Q: What does PBE+D3(BJ) give for HfPtSSe3 [P3m1]?
A: The electronic DOS in a window of about ±0.2 eV centered on the Fermi energy is 0.107 states/eV per atom, the polycrystalline shear modulus in the Voigt-Reuss-Hill approximation is 28.39 GPa, the isotropic Young's modulus in the Voigt–Reuss–Hill (VRH) scheme is 69.30 GPa, the C11 is 138.6 GPa, the C12 is 35.84 GPa and the C13 is 16.17 GPa.

Task: estimate the PBEsol result for ordered Cd0.5Zn0.5O [P-4m2] (remark: without LO-TO splitting).
Answer: top zone-centre optical mode 495 cm-1

Task: estimate the r²SCAN+D3(BJ) result for ordered In0.75Ga0.25Te0.5Se0.5 [P3m1].
Answer: average volume per atom 31.4 Å^3/atom

Q: What does rev-vdW-DF2 give for Ba2BiTaO6 [Pmm2]?
A: The E_f is -2.65 eV per atom.

Task: estimate the PBEsol result for zinc-blende ZnSe [F-43m] (remark: doubtful).
Answer: mean clamped-ion dielectric constant 7.424 and n_avg (long-wavelength limit, mean over directions) 2.725
In the lab, it shows an electronic permittivity of 6 and a refractive index of 2.41 (mid-infrared).

Task: estimate the r2SCAN result for ordered PbTe0.25Se0.75 [Pm-3m] (-3.6% [111] uniaxial strain).
Answer: strain energy per atom 6.053 meV/atom and σ (uniaxial, tension positive) -1.633 GPa

Task: estimate the LDA result for In4N3F3 [C2].
Answer: calculated VBM–CBM gap 0.00 eV

Q: What does PBE+D3(BJ) give for gamma-copper(I) chloride ((110)-plane biaxial strain: +1.5%)?
A: The strain energy per atom is 1.128 meV/atom and the mean in-plane stress σ_∥ (positive = tensile) is 0.719 GPa.

Q: What does PBE+U give for MnV3O6F2 [Amm2]?
A: The max. atomic spin moment m_s is 4.080 μB.

Task: estimate the GW (G0W0@PBE) result for ordered Mg0.5Zn0.5O [P-4m2] ((001)-plane biaxial strain: -0.75%).
Answer: calculated minimum direct band gap 3.596 eV
In experiments on Mg0.5Zn0.5O (alloy, P63mc), the band gap is 4.5 eV (film).

Q: What does SevenNet-l3i5 (machine-learned potential) give for Sr2RuSnO6 [C2/m] (shear strain of +4.5% between the [010] and [001] directions)?
A: The strain energy per atom is 3.127 meV/atom and the shear stress is 1.748 GPa.

Task: estimate the PBE result for ordered K0.5Na0.5ZnF3 [Fm-3m] (+3% [001] uniaxial strain) (remark: doubtful).
Answer: reciprocal of the direction-averaged inverse hole effective mass 1.126 mₑ

Q: What does MACE-MPA-0 (machine-learned potential) give for Sr2TiFeO6 [Fm-3m]?
A: The polycrystalline shear modulus in the Voigt-Reuss-Hill approximation is 66.29 GPa, the isotropic Young's modulus in the Voigt–Reuss–Hill (VRH) scheme is 169.8 GPa, the C11 is 197.9 GPa, the C12 is 94.52 GPa, the C44 is 78.28 GPa and the isotropic Poisson ratio (VRH) is 0.281.

Q: What does PBE give for HfNi2Al2 [Pbcm]?
A: The average volume per atom is 14.4 Å^3/atom.

Task: estimate the PBEsol result for Cs2AgAlH6 [Fm-3m].
Answer: lowest q = 0 optical phonon frequency ν_opt (minus sign if imaginary) -27.22 cm-1

Task: estimate the WC result for ordered TiTa0.5Nb0.5Ru2 [P4/mmm] (remark: doubtful).
Answer: electronic DOS in a window of about ±0.2 eV centered on the Fermi energy 0.861 states/eV per atom

Q: What does GW (G0W0@PBE) give for 2H-tin disulfide?
A: The calculated minimum direct band gap is 2.618 eV.
Experiment gives it a smallest direct gap of 2.88 eV (CdI2 type (C6), direct transition, optical absorption).

Q: What does PBEsol give for InNiPdSn [P3m1] (on the lattice of AgNiPdSn)?
A: The electronic DOS in a window of about ±0.2 eV centered on the Fermi energy is 0.592 states/eV per atom and the mean magnitude of the group velocity on the Fermi surface is 4.717 10⁵ m/s.

Q: What does rev-vdW-DF2 give for LiAuB2C2 [P-3m1]?
A: The average volume per atom is 10.4 Å^3/atom.

Task: estimate the PBE result for La2ScGaO6 [P4/mmm].
Answer: conduction-band effective mass 0.71 mₑ

Task: estimate the MEAM (force field) result for Co7Ni [Pmm2].
Answer: average volume per atom 11.0 Å^3/atom

Task: estimate the PBE result for Ca4PBiO [I4mm].
Answer: lattice parameter a 4.607 Å, c lattice constant 16.34 Å, ρ_calc 3.986 g/cm³, mean distance to the closest neighbouring atom 2.599 Å, minimum first-shell coordination distance d_min of P 2.889 Å and maximum distance from P to its first-shell neighbors 3.711 Å

Task: estimate the HSE06@PBE result for Ga2AlPAs2 [Imm2].
Answer: calculated VBM–CBM gap 1.83 eV

Q: What does PBE give for mercury(II) phosphide [Pn-3m]?
A: The E_f is 0.46 eV per atom.

Q: What does PBE give for HfWN2 [P-6]?
A: The electronic DOS in a window of about ±0.4 eV centered on the Fermi energy is 0.132 states/eV per atom.

Q: What does PBEsol+D3 give for Al3SbAs2 [P3m1]?
A: The reciprocal of the direction-averaged inverse hole effective mass is 0.233 mₑ.

Task: estimate the AM05 result for silicon.
Answer: average volume per atom 20.1 Å^3/atom
In the lab, it shows a volume of 20.02 Å³/atom (300 K, diffraction).

Task: estimate the PET-OMat-S (machine-learned potential) result for HfZr2N3 [P63/mmc].
Answer: polycrystalline shear modulus in the Voigt-Reuss-Hill approximation 140.3 GPa, isotropic Young's modulus in the Voigt–Reuss–Hill (VRH) scheme 351.2 GPa, ΔE relative to the P-6m2 configuration 0.039 meV/atom, isotropic Poisson ratio (VRH) 0.252, longitudinal sound velocity v_l (polycrystalline) 6.747 km s⁻¹ and polycrystalline transverse sound velocity 3.887 km s⁻¹

Q: What does PBEsol give for hafnium germanate [Cmmm] ((010)-plane biaxial strain: -1.6%)?
A: The strain energy per atom is 12.85 meV/atom and the mean in-plane stress σ_∥ (positive = tensile) is -11.74 GPa.

Q: What does SevenNet-l3i5 (machine-learned potential) give for Nb8C5 [R-3m]?
A: The average volume per atom is 13.6 Å^3/atom.

Task: estimate the PBEsol result for MoTaS3Se [P3m1] (remark: doubtful: it includes the strain energy of another functional's geometry).
Answer: E_f -1.03 eV per atom

Task: estimate the EAM (force field) result for FeNi9 [P-6m2].
Answer: polycrystalline shear modulus in the Voigt-Reuss-Hill approximation 67.22 GPa, isotropic Young's modulus in the Voigt–Reuss–Hill (VRH) scheme 175.7 GPa, C11 284.3 GPa, C12 139.6 GPa, C13 72.47 GPa and C33 246.4 GPa